Calculated properties

Formula	Symmetry	System	expt.	Functional	Remark	Calculated Eg [eV]
RbKP6	No. 125	-	-	DFT-LDA	-	1.18
S (sulfur)	No. 20	-	S (Fddd): band gap 2.6 eV (300 K)	HSE06+D3(BJ)	-	2.86
Ti2Ir3CuSi4	No. 115	with the lattice vectors of Zr2Ir3CuSi4	-	LAK	-	0.00
V6C3N	No. 146	-	-	vdW-DF-C09	-	0.00
InAu2Sb	P4/mmm	+1% uniaxial strain along [100]	-	HSE06 hybrid DFT	-	0.00
InGaAs2	P3m1	on the lattice of InGaSb2	unstrained Ga0.5In0.5As (alloy, F-43m): band gap 0.75 eV	mBJ	-	0.00
CaInSeS	No. 160	-	-	MS2	-	0.00
C16H4I4N4	No. 2	-	-	rVV10	-	1.19
Ti2Mn2Ir2AlGe	No. 115	-	-	HSE06 hybrid DFT	-	0.00
V3W5	No. 229	-1.2% uniaxial deformation along [111]	-	DFT (PBEsol)	-	0.00
manganese aluminum boride MAB phase	-	-	band gap 0 eV (metallic, no gap)	rVV10	-	0.00
gahnite (zinc aluminate)	-	-	-	GW (G0W0 from r²SCAN)	-	6.89
TiSn2Se6	-	sheet	-	r2SCAN meta-GGA	-	0.32
Pd4GeSi	No. 123	-	-	WC	-	0.00
Pt5Ag	No. 123	+1.6% (100) biaxial strain, out-of-plane dimension fixed	-	HSE06 hybrid DFT	-	0.00
Hg2Cd4S2Te3Se	No. 8	with the lattice vectors of Hg2Zn4S2Te3Se	-	DFT (PBEsol)	doubtful: a control may not isolate what it is meant to, or may not be quite as described	0.00